Q: What does DFT-PBEsol give for orthorhombic ZrVN₂ in No. 44?
A: The computed band-gap energy is 0.00 eV.

Task: estimate the DFT-r2SCAN result for MgCdZn2S4 in P3m1 (+0.75% biaxial strain in the (0001) plane).
Answer: computed band-gap energy 2.19 eV

Q: What does DFT-PBEsol give for tetragonal W₂GeSiO₈ in No. 115?
A: The computed band-gap energy is 0.00 eV.

Q: What does DFT (LDA) give for rhombohedral BaPb₃ in No. 166 (+2% uniaxial strain along [0001])?
A: The computed band-gap energy is 0.00 eV.
Measurements on unstrained BaPb3 (R-3m) find a band gap of 0 eV (a metal, no gap).

Task: estimate the GW (G₀W₀@PBE) result for trigonal HfSnO₄ in No. 164 (-1% biaxial strain in the (0001) plane).
Answer: computed band-gap energy 3.96 eV

Task: estimate the HSE06@PBE result for rhombohedral Li₂NbBiO₆ in No. 148 (+0.8% biaxial strain in the (0001) plane).
Answer: computed band-gap energy 2.94 eV

Task: estimate the LAK result for rhombohedral Cs₆OBr₄ in No. 167.
Answer: computed band-gap energy 2.19 eV

Task: estimate the DFT-PBEsol result for TaNbV2O10 in Pm.
Answer: computed band-gap energy 0.68 eV